Simulation summary

rocksalt strontium monoselenide (space group Fm-3m), +2.4% strain along [001], no Poisson relaxation by PBE+D3(BJ) => harmonic mean of the directional hole effective masses 0.426 m_e, energy relative to the unstrained structure 5.298 meV per atom, uniaxial tensile stress (negative in compression) 2.247 GPa
SrScSn$_2$Si$_2$ (space group Amm2), under biaxial strain of -0.5% in the (001) plane by LDA => DOS near E$_F$ (about ±0.2 eV) 0.435 states/eV per atom, average of the two in-plane principal stresses (tension taken as positive) -0.551 GPa
BaTiO3 (space group Cmcm), at 4 GPa by rigid-ion Morse (force field) => Hill-averaged shear modulus G$_H$ 75.55 GPa, VRH-averaged elastic modulus E 194.4 GPa, ΔH relative to Pm-3m 188.3 meV per atom; vs experimental value: BaTiO3 (P4mm) at ambient pressure: shear modulus = 37 GPa (298 K), Young's modulus = 110 GPa (298 K, poled ceramic)
Bi$_2$RuAlO$_6$ (space group R-3) by PBEsol => mass density 9.295 g/cm3, ⟨d$_{NN}$⟩ 2.020 angstrom, unit-cell parameter a 5.590 angstrom, unit cell dimension c 12.71 angstrom, average nearest-neighbor distance at the 6-coordinate Al site 1.912 angstrom
1T-titanium(IV) selenide, under 1.5 GPa pressure by PBE+D3(BJ) => in-plane ρ$_0$ × λ (⊥ c) 22.62 10⁻¹⁶ Ω m², out-of-plane (c-axis) ρλ product 46.41 10⁻¹⁶ Ω m²
Fe3Si (space group Fm-3m) by PBEsol => enthalpy of formation -0.4 eV atom⁻¹; vs experimental value: formation enthalpy = -94.13 kJ/mol, or -0.2439 eV/atom
zinc monoselenide (space group P6$_3$mc) by PBE => lowest ω$_{opt}$(Γ) (< 0 if imaginary) 20.66 1/cm
CoPd3Ge2 (space group Amm2) by PBE => enthalpy of formation -0.1 eV atom⁻¹
cadmium(II) telluride (space group I-4m2) by PW91 => DOS near E$_F$ (about ±0.2 eV) 0.349 states/eV per atom, ⟨v$_F$⟩ 10.54 10⁵ m/s
LiCuS$_2$ (space group Pnnm), (010) plane strained biaxially by -4.5%, remaining dimensions unchanged by vdW-DF2 => energy relative to the unstrained structure 26.45 meV per atom, average of the two in-plane principal stresses (tension taken as positive) -5.657 GPa
MoVS$_4$ (space group P-6m2) by PBE+D3(BJ) => enthalpy of formation -1.0 eV atom⁻¹
TaSiC$_2$ (space group P3m1), +1.5% uniaxial strain parallel to [0001] by PBE => ⟨ε$_⊥$⟩ -0.308 %
aluminium antimonide (space group F-43m) by revPBE => average volume per atom 31 Å³ per atom; vs experimental value: volume = 28.86 Å³/atom (diffraction)
MoSiC$_2$ (space group P3m1), under biaxial strain of +1.5% in the (0001) plane by PBEsol => calculated energy band gap 0.0 eV
dinickel orthosilicate (space group Fd-3m), under biaxial strain of +1.2% in the (111) plane by PBEsol => unit-cell parameter a 8.055 angstrom, mass density 5.326 g/cm3, ⟨d$_{NN}$⟩ 1.778 angstrom, smallest first-neighbour distance of silicon 1.669 angstrom, d$_{max}$ from Si to its first coordination shell 1.671 angstrom, strain along the (111) plane normal -1.168 %; vs experimental value: unstrained Ni2SiO4 (spinel, Fd-3m): a = 8.044 Å (single crystal, single-crystal X-ray diffraction), density = 5.351 g/cm³ (single crystal, 298 K)
BaMgSi (space group P4/nmm) by r2SCAN => elastic stiffness constant C$_{33}$ 54.14 GPa, elastic stiffness constant C$_{44}$ 20.96 GPa, Voigt-Reuss-Hill Poisson ratio ν$_{VRH}$ 0.215, v$_L$ (polycrystal) 4.376 km/s, aggregate shear-wave velocity V$_S$ 2.637 km/s, Debye temperature from elastic constants 285.1 K